First-principles data

Within PBEsol, Cd₄MgS₈Zn₃ [P3m1, trigonal] is found to have a formation energy of -0.76 eV per atom. Within HISS+SOC, C₂CsNiRb [P-6m2, hexagonal] is found to have a calculated band gap of 1.88 eV. Within SevenNet-0 (machine-learned potential), magnetite (Fe3O4) [Fd-3m] is found to have a volume of 11.2 Å³ per atom. Measurements on it find a volume of 10.56 Å³/atom (diffraction). Within PET-OMat-S (machine-learned potential), AlAsNi₅ [P4/mmm, tetragonal] is found to have a volume of 12.2 Å³ per atom. Within HSE06, Ga5Al3N6As2 [Cm] is found to have a calculated band gap of 0.00 eV. ε-OTi was studied in LDA, where its density of states within about 0.2 eV of the Fermi level equals 0.178 states/eV per atom. PbMg2Se2Te [Immm] was studied in r2SCAN, where its density equals 5.789 g/cm³, its mean distance to the nearest neighbour equals 2.787 Å, its lattice constant a equals 4.070 Å, its lattice constant b equals 6.128 Å, its lattice constant c equals 12.45 Å and its mean distance from the Mg site to its 6 nearest neighbours equals 2.914 Å. NbGe2 [Pnma] was studied in optB88-vdW (remark: doubtful: it includes the strain energy of another functional's geometry), where its formation energy equals -0.12 eV per atom. Experimentally, NbGe2 (P6222) has a formation enthalpy of -20.8 kcal/mol (298 K). Within HSE06, CaEuFe₄Si₄ [Cmmm, orthorhombic] ((010) plane strained biaxially by -1%) (remark: doubtful) is found to have an energy relative to the unstrained cell of 1.624 meV/atom and a mean in-plane stress, positive in tension of -1.535 GPa. Hf₂S₆V [R-3, rhombohedral] (at a pressure of 3 GPa) was studied in vdW-DF2 (remark: doubtful), where its density of states within about 0.2 eV of the Fermi level equals 0.500 states/eV per atom. Within PBEsol, Co₂Ge₂Np [I4/mmm, tetragonal] (remark: doubtful) is found to have a formation energy of -0.25 eV per atom. Within r2SCAN, CdHgSe₃TeZn₂ [Cm, monoclinic] (67% unlike-species pairs, Cm ordering) is found to have a volume of 27.3 Å³ per atom. Within TASK, Cu2InGaS4 [I-42m] (at 4.5 GPa) is found to have a mean electron effective mass of 0.22 electron masses. Within PET-OMat-S+D3(BJ) (machine-learned potential), C₂H₄O₂SSe [Pc, monoclinic] (at a pressure of 3 GPa) is found to have a lowest optical phonon at the zone centre (negative if imaginary) of 82.34 cm⁻¹. SiO2 [P6322] (-1.6% uniaxial strain along [0001]) was studied in HSE06, where its lattice constant a equals 5.120 Å, its lattice constant c equals 8.416 Å, its density equals 2.089 g/cm³, its mean distance to the nearest neighbour equals 1.598 Å, its shortest distance from O to its first shell of neighbours equals 1.590 Å and its longest distance from O to its first shell of neighbours equals 1.606 Å. In experiments on unstrained SiO2 (phase not stated), the density is 2.65 g/cm³ (crystalline). In experiments on unstrained SiO2 (β-tridymite (intermediate), P6322), a = 5.01 Å. Al₃Cu₇ [Cm, monoclinic] was studied in PBEsol, where its density equals 7.057 g/cm³, its mean distance to the nearest neighbour equals 2.492 Å, its lattice constant a equals 15.01 Å, its lattice constant b equals 2.808 Å, its lattice constant c equals 6.021 Å and its β of the conventional cell equals 102.8 °. Within r2SCAN+D3(BJ), 2H-NbSe₂ [P6₃/mmc, hexagonal] ([1-100] axis strained uniaxially by +1.5%) is found to have a volume of 22.5 Å³ per atom. As measured, unstrained NbSe2 (P63/mmc) has a volume of 21.44 Å³/atom (diffraction). Within SevenNet-0 (machine-learned potential), Ag₂GaMnSe₄ [Fmm2, orthorhombic] is found to have a volume of 25.8 Å³ per atom. Al₄BiP₃ [I-42m, tetragonal] was studied in SOGGA11 (remark: doubtful), where its hole mass (harmonic mean over directions) equals 0.263 m_e. Within WC, COS [R3m, rhombohedral] is found to have a calculated band gap of 4.67 eV. Within SCAN, Ba₅Bi₂OSe [P4/mmm, tetragonal] is found to have a formation energy of -1.77 eV per atom. Pd₃Zn [Cmmm, orthorhombic] (constrained to the Pd₃Au lattice) was studied in CHGNet 0.3.0 (machine-learned potential), where its shear modulus (Hill average) equals 13.45 GPa, its Young's modulus (Hill average) equals 38.74 GPa, its Poisson's ratio (Hill average) equals 0.440, its longitudinal speed of sound in a polycrystal equals 3.551 km/s, its transverse speed of sound in a polycrystal equals 1.163 km/s and its elastic Debye temperature equals 156.2 K. Sn6Ge5Pb [P3m1] was studied in r2SCAN, where its volume equals 30.5 Å³ per atom. Within WC, CrNi₉Sc₂ [P4/mmm, tetragonal] ([001] axis strained uniaxially by +1.5%) is found to have a net magnetic moment of 0.07 μB per atom. Within HISS, TaCo2Ni [I-4m2] (+3% shear strain between [100] and [001]) is found to have a calculated band gap of 0.00 eV. Fe₃Hf₄Mn [P4/mmm, tetragonal] (at a pressure of 4 GPa) was studied in PET-OMat-S (machine-learned potential), where its volume equals 15.1 Å³ per atom. Within r2SCAN, La3Te4 [I-43d] (-1% uniaxial strain along [110]) is found to have a density of states within about 0.4 eV of the Fermi level of 0.778 states/eV per atom, an energy relative to the unstrained cell of 0.643 meV/atom and a uniaxial stress, positive in tension of -0.664 GPa. Within evGW@r2SCAN, Cu₂K₄PSb [Amm2, orthorhombic] is found to have a calculated smallest direct gap of 2.349 eV. Hf₃N₈Si₃ [R3, rhombohedral] ((0001) plane strained biaxially by +3%) was studied in PET-OMAD-S (machine-learned potential), where its volume equals 12.1 Å³ per atom. Within vdW-DF-cx, B₂Ba₂MnO₆ [C2/m, monoclinic] (antiferromagnetic order between adjacent (110) planes) is found to have a net magnetic moment of 0.00 μB per atom. C₄HfMoNb₂ [C2/m, monoclinic] ([001] axis strained uniaxially by -0.75%) was studied in PET-MAD-S 1.6 (machine-learned potential), where its energy relative to the unstrained cell equals 0.666 meV/atom and its uniaxial stress, positive in tension equals -2.542 GPa. Cu₂Ga₃NiSc₂Zr [Ima2, orthorhombic] was studied in HISS, where its calculated band gap equals 0.00 eV.